formula  symmetry  case  functional  remark  V/N [Å³ per atom]  experiment
monoclinic In6CdZn2Y3  No. 12  uniaxially strained by +2% along [010]  r2SCAN+D3(BJ)-ATM  -  23  -
TaNb3AsBi3  Pmm2  -2.4% uniaxial strain along [010]  DFT (PBEsol)  -  21  -
cubic GaCuRhTi  No. 216  biaxially strained by -1.2% in the (111) plane  r2SCAN+rVV10  -  13  -
rocksalt thallium bromide  -  -  DFT (PBEsol)  -  35  TlBr (Pm-3m): volume 31.52 Å³/atom (diffraction)
orthorhombic Ag2GeS2Te  No. 44  -  DFT-LDA  -  24  -
orthorhombic Al2Ga3InSb6  No. 25  -  DFT-LDA  -  29  -
RaSrMgMoO6  F-43m  -  r2SCAN+D3(BJ)  -  13  -
GaAlNSb  Cc  -  PET-OMat-S (machine-learned potential)  -  18  -
FeCoB  Ima2  -  r2SCAN meta-GGA  -  9  -
triclinic GaSc4B3O12  No. 2  -  MACE-MPA-0 (machine-learned potential)  -  12  -
orthorhombic Au2KPSe4  No. 23  external pressure of 1.5 GPa  r2SCAN meta-GGA  -  26  -
tetragonal YLaP2  No. 123  -  PET-MAD-S 1.6 (machine-learned potential)  -  25  -
monoclinic Al2GaInSbAs3  No. 8  -  HSE06 hybrid DFT  -  21  -
cubic Ra2NaO6I  No. 225  -  r2SCAN+D3(BJ)  -  15  -
4H-silver  -  uniaxially strained by +1.2% along [11-20]  DFT (PBEsol)  -  17  unstrained Ag (P63/mmc): volume 18.04 Å³/atom (diffraction)
tetragonal iron trialuminide  No. 136  -  MACE-MPA-0 (machine-learned potential)  -  15  -
LaHf2Ni  P4/mmm  -  PET-OMat-S (machine-learned potential)  -  22  -
rhombohedral discandium carbide  No. 166  -  HSE12s  -  18  -
Y2ZrP3  Fmmm  -  DFT (PBEsol)  doubtful: it relaxed to a cell whose proportions differ from the given one's by over 8%  20  -
orthorhombic Br4ICl3  No. 44  -  PET-OMAD-S+D3(BJ) (machine-learned potential)  -  28  -
B2 RhSc  -  -  DFT-LDA  -  16  volume 16.45 Å³/atom (diffraction)
tetragonal Li2NaBrI2  No. 139  external pressure of 3 GPa  r2SCAN+D3(BJ)  -  24  -
cubic Sn2Sc6N  No. 225  -  HSE12  -  20  -
orthorhombic Pt2W  No. 71  uniaxially strained by -2.25% along [100]  BLYP  -  16  -